Mg3SSe2 (Immm) / HSE06 / theoretical band-gap energy 2.89 eV
Fe5Co3Pd2 (P4/mmm), (101) surface, 5.4 Å film / HSE06 / theoretical band-gap energy 0.00 eV
ilmenite SnZnO3, (10-11) surface plane, slab thickness = 8.7 Å / HISS / theoretical band-gap energy 3.87 eV [measured: bulk SnZnO3 (R-3): optical gap = 3.7 eV (at an unstated temperature, by optical absorption)]
Al3Ru2Mg, film with its surfaces parallel to the (110) planes, ≈9-Å-thick layer with the outermost Al substituted by In, indices in the ordered crystal's lattice basis / LDA / theoretical band-gap energy 0.00 eV
CoCeGe (P4/nmm) / PBEsol / theoretical band-gap energy 0.00 eV
delta-Pd2Al3 (P-3m1), (10-10) surface, 14.6 Å film / r2SCAN+rVV10 / theoretical band-gap energy 0.00 eV
4H-Ag, (10-11) surface plane, slab thickness = 9.0 Å / HSE06 / theoretical band-gap energy 0.00 eV [measured: bulk Ag (phase not stated): band gap = 0 eV (a metal, no gap)]
Ir3Co5Ru4 (C2) / HSE06 / theoretical band-gap energy 0.00 eV